{"compound": "orthorhombic PtNiSi2", "space_group": "Pmn21, #31", "system": "-1.2% uniaxial deformation along [100]", "method": "PBEsol", "average volume per atom [A^3/atom]": 13.4}
{"compound": "cubic Sn3N4", "space_group": "I-43d, #220", "method": "PBE", "average volume per atom [A^3/atom]": 15.3}
{"compound": "ScGaO3", "space_group": "R3c", "system": "-3% uniaxial strain along [0001]", "method": "PBEsol", "average volume per atom [A^3/atom]": 10.4}
{"compound": "cubic KLaHf2O6", "space_group": "Fm-3m, #225", "system": "under 6 GPa", "method": "MACE-MPA-0 (machine-learned potential)", "average volume per atom [A^3/atom]": 13.6}
{"compound": "rutile TiO2", "space_group": "P42/mnm, #136", "system": "-1% uniaxial deformation along [100]", "method": "PBE", "average volume per atom [A^3/atom]": 10.6, "experiment": "unstrained TiO2 (P42/mnm): volume 10.41 Å³/atom (diffraction)"}
{"compound": "monoclinic Cd3In2SiO8", "space_group": "Cm, #8", "method": "SevenNet-0 (machine-learned potential)", "average volume per atom [A^3/atom]": 13.6}
{"compound": "GaAl7N8", "space_group": "P3m1", "system": "-2.25% biaxial strain in the (0001) plane", "method": "PBE", "average volume per atom [A^3/atom]": 10.4}
{"compound": "tetragonal Ga3As2Sb", "space_group": "I-4m2, #119", "method": "r2SCAN", "average volume per atom [A^3/atom]": 24.7}
{"compound": "rocksalt AlN", "method": "LDA", "average volume per atom [A^3/atom]": 8.1, "experiment": "AlN (P63mc): volume 10.43 Å³/atom (diffraction)"}
{"compound": "monoclinic InGaAlN3", "space_group": "Cm, #8", "system": "Cm chemical order, 71% hetero-pairs", "method": "PBEsol", "average volume per atom [A^3/atom]": 12.3}
{"compound": "cubic Li3Hg", "space_group": "Pm-3m, #221", "method": "PBEsol", "average volume per atom [A^3/atom]": 17.1, "experiment": "Li3Hg (Fm-3m): volume 17.65 Å³/atom (diffraction)"}
{"compound": "BaCaZr2O6", "space_group": "P4/mmm", "method": "PET-OMat-S (machine-learned potential)", "average volume per atom [A^3/atom]": 14.7}
{"compound": "SnGeSi2O8", "space_group": "Pmmm", "method": "MACE-MPA-0 (machine-learned potential)", "average volume per atom [A^3/atom]": 9.6}
{"compound": "B20 RuSi", "method": "PBE", "average volume per atom [A^3/atom]": 13.3}
{"compound": "ω-Ti", "method": "GFN1-xTB (tight binding)", "average volume per atom [A^3/atom]": 18.3, "experiment": "Ti (P63/mmc): volume 17.66 Å³/atom (diffraction)"}
{"compound": "cubic RbAlO2", "space_group": "Fd-3m, #227", "system": "+0.8% biaxial strain parallel to (001)", "method": "PBEsol", "average volume per atom [A^3/atom]": 16.3, "experiment": "unstrained RbAlO2 (Fd-3m): volume 15.47 Å³/atom (diffraction)"}
{"compound": "trigonal Hf4W", "space_group": "P-3m1, #164", "system": "under 0.5 GPa", "method": "MACE-MPA-0 (machine-learned potential)", "average volume per atom [A^3/atom]": 21.1}
{"compound": "cubic PbSrTiZrO6", "space_group": "F-43m, #216", "method": "SevenNet-l3i5 (machine-learned potential)", "average volume per atom [A^3/atom]": 13.5}
{"compound": "cubic SiC7", "space_group": "P-43m, #215", "method": "PBE", "average volume per atom [A^3/atom]": 6.9}
{"compound": "tetragonal TiTa2Nb2Ru5", "space_group": "P4/mmm, #123", "method": "r2SCAN", "average volume per atom [A^3/atom]": 15.6}
{"compound": "monoclinic SnSi5Ge6", "space_group": "Pm, #6", "system": "+1.6% uniaxial deformation along [100]", "method": "PET-OMAD-S (machine-learned potential)", "average volume per atom [A^3/atom]": 22.5}
{"compound": "In4GeO8", "space_group": "C2/m", "method": "r2SCAN", "average volume per atom [A^3/atom]": 13.3}
{"compound": "tetragonal Al2Cu", "space_group": "P4/mmm, #123", "method": "PBE", "average volume per atom [A^3/atom]": 16.3, "experiment": "Al2Cu (I4/mcm): volume 14.96 Å³/atom (diffraction)"}
{"compound": "rhombohedral PdAuAgPb", "space_group": "R-3m, #166", "system": "under 5 GPa", "method": "EAM (force field)", "average volume per atom [A^3/atom]": 18.5}